Computed values

| Formula | Space group | Theory | Remark | Result | expt. |
|---|---|---|---|---|---|
| triclinic Ba8Sr7RhO32 | P1 | r²SCAN | the magnetic order is undecided | maximum local moment m_max 0.61 μ_B; μ_0M_s 0.02 T; energy of the lowest non-ferromagnetic order relative to the ferromagnetic state 0.0 meV per magnetic atom | - |
| CaIr2Si | I41/amd | r²SCAN | the magnetic order is undecided | maximum local moment m_max 0.22 μ_B; μ_0M_s 0.02 T; magnitude of the spin polarization at the Fermi level 6 %; energy of the lowest non-ferromagnetic order relative to the ferromagnetic state -1 meV per magnetic atom | - |
| quadruple perovskite Fe4Cu3HoO12 | - | r²SCAN | 4f moments left out | maximum local moment m_max 3.35 μ_B; μ_0M_s 0.85 T; magnitude of the spin polarization at the Fermi level 79 %; energy of the lowest non-ferromagnetic order relative to the ferromagnetic state 16 meV per magnetic atom | - |
| tetragonal NiUAs2 | P4/nmm | r²SCAN | - | maximum local moment m_max 2.18 μ_B; μ_0M_s 0.00 T; magnitude of the spin polarization at the Fermi level 0.00 %; energy of the lowest non-ferromagnetic order relative to the ferromagnetic state -12 meV per magnetic atom | - |
| tetragonal CoLa2BaO5 | P4/mbm | r²SCAN | - | maximum local moment m_max 0.92 μ_B; μ_0M_s 0.09 T | - |
| triclinic In8NiMg7F40 | P-1 | r²SCAN | the magnetic order is undecided | maximum local moment m_max 1.72 μ_B; μ_0M_s 0.03 T; energy of the lowest non-ferromagnetic order relative to the ferromagnetic state 0.0 meV per magnetic atom | - |
| Sc3In5 | Cmmm | r²SCAN | - | maximum local moment m_max 0.26 μ_B; μ_0M_s 0.00 T; magnitude of the spin polarization at the Fermi level 0.00 %; energy of the lowest non-ferromagnetic order relative to the ferromagnetic state -8 meV per magnetic atom | - |
| monoclinic Ga8YGd7O24 | Cm | r²SCAN | the magnetic order is undecided | maximum local moment m_max 6.86 μ_B; μ_0M_s 0.18 T; energy of the lowest non-ferromagnetic order relative to the ferromagnetic state -2 meV per magnetic atom | - |
| rhombohedral WMnMg2O6 | R3 | HSE06 | - | maximum local moment m_max 4.11 μ_B; μ_0M_s 0.00 T; energy of the lowest non-ferromagnetic order relative to the ferromagnetic state -6 meV per magnetic atom | - |
| triclinic Ni8Gd7CaO16 | P-1 | HSE06 | the magnetic order is undecided | maximum local moment m_max 6.88 μ_B; μ_0M_s 0.91 T; energy of the lowest non-ferromagnetic order relative to the ferromagnetic state -11 meV per magnetic atom | - |
| Ba4AlSi3 | Pmm2 | r²SCAN | the magnetic order is undecided | maximum local moment m_max 0.10 μ_B; μ_0M_s 0.03 T; magnitude of the spin polarization at the Fermi level 34 % | - |
| Fe2MnSi | Fm-3m | r²SCAN | - | maximum local moment m_max 2.75 μ_B; μ_0M_s 0.00 T; magnitude of the spin polarization at the Fermi level 0.00 %; energy of the lowest non-ferromagnetic order relative to the ferromagnetic state -49 meV per magnetic atom | saturation moment per atom 0.65 μB (magnetization) |
| monoclinic Nb2S3 | P21/m | r²SCAN | the magnetic order is undecided | maximum local moment m_max 0.09 μ_B; μ_0M_s 0.02 T; magnitude of the spin polarization at the Fermi level 34 %; energy of the lowest non-ferromagnetic order relative to the ferromagnetic state 1 meV per magnetic atom | - |
| orthorhombic Ir3RuO8 | Immm | r²SCAN | - | maximum local moment m_max 0.49 μ_B; μ_0M_s 0.05 T; magnitude of the spin polarization at the Fermi level 9 %; energy of the lowest non-ferromagnetic order relative to the ferromagnetic state 9 meV per magnetic atom | - |
| tetragonal Co4Fe | I4/m | r²SCAN | - | maximum local moment m_max 3.00 μ_B; μ_0M_s 2.21 T; magnitude of the spin polarization at the Fermi level 64 %; energy of the lowest non-ferromagnetic order relative to the ferromagnetic state 197 meV per magnetic atom | Fe0.2Co0.8 (alloy): saturation moment per atom 1.95 μB |
| monoclinic Al18In17MnP36 | Pm | PBEsol | the magnetic order is undecided | maximum local moment m_max 3.31 μ_B; μ_0M_s 0.03 T; magnitude of the spin polarization at the Fermi level 100 %; energy of the lowest non-ferromagnetic order relative to the ferromagnetic state 2 meV per magnetic atom | - |